Formula, Space group, Case, Theory, Remark, Result, measured
(1 1 0)-oriented Ga₂Mg surface, "I4/mmm, #139", t_film = 4.3 Å, PBEsol+D3(BJ), doubtful, density of states within about 0.2 eV of the Fermi energy 0.482 states/eV per atom, -
(1 0 0)-oriented BiBa₂ surface, "I4/mmm, #139", t_film = 7.8 Å, r2SCAN, -, average nearest-neighbor distance 3.586 Å; film thickness t from the outermost nuclear positions 6.802 Å; closest atom–atom distance 3.398 Å, -
Ag2AsOF5, Imm2, "Se substituting for O, 1 in 4", HSE06, -, calculated max. energy gap near EF 2.409 eV; calculated gap between the highest occupied and lowest unoccupied levels 2.409 eV, -
VW3B8, P6/mmm, -, PBEsol, -, polycrystalline transverse sound velocity 3.860 km s⁻¹; Debye temperature derived from elastic moduli 629.0 K, -
(101̄0)-oriented ScKSe₂ surface, "P3̄m1, #164", t_film = 13.6 Å, N12-SX, -, calculated direct band gap 2.653 eV, -
CdY₂Se₄, "I4₁/amd, #141", "S at the Se position (SSe), 1 out of 16", LDA, -, calculated max. energy gap near EF 0.382 eV; calculated gap between the highest occupied and lowest unoccupied levels 0.382 eV, -
BaYCuNiO5, P4mm, "Fe substituting for Cu, 1 in 4", r2SCAN, -, density of states within about 0.4 eV of the Fermi energy 0.192 states/eV per atom; spin polarisation near the Fermi level 72.34 %; net spin magnetization integrated over the cell 9 μB; largest on-site spin moment 3.572 μB, -
Zn₂MgO₃, "P3̄m1, #164", "Ag at the Zn position (AgZn) (site 2 of 2), 1 out of 16", PBEsol, -, calculated max. energy gap near EF 0.476 eV; calculated gap between the highest occupied and lowest unoccupied levels 0.000 eV, "Zn2MgO3 (alloy, P63mc): band gap 3.99 eV (film, optical transmission)"
AgSnBi, R-3m, "(10-11) surface, 11.5 Å film", HSE06, doubtful: it includes the strain energy of another functional's geometry, surface energy per unit area 0.5 J m⁻², -
(101̄0)-oriented InAgPd₂Sc₄ surface, "R3̄m, #166", t_film = 6.8 Å, rev-vdW-DF2, -, workfunction 3.7 eV, -
Fe4As4SbP3, Cm, -, PET-OMat-S (machine-learned potential), -, polycrystalline shear modulus in the Voigt-Reuss-Hill approximation 100.3 GPa; E_VRH 244.3 GPa; maximum zone-centre phonon frequency ω_max of the modelled cell 400.1 cm^-1; ΔH_mix relative to FeAsP (P2/m) and FeAsSb (P2/m) -3.134 meV per atom; polycrystalline Poisson's ratio ν (Hill average) 0.218; longitudinal sound velocity vl (polycrystalline) 6.361 km s⁻¹, -
Cu₂NiCo₃, "P6̄m2, #187", -, HSE06, "doubtful: the cells may be in different spin or electronic states, so their differences needn't come from the stated change", density of states within about 0.2 eV of the Fermi energy 0.397 states/eV per atom; spin polarisation near the Fermi level -46.09 %, -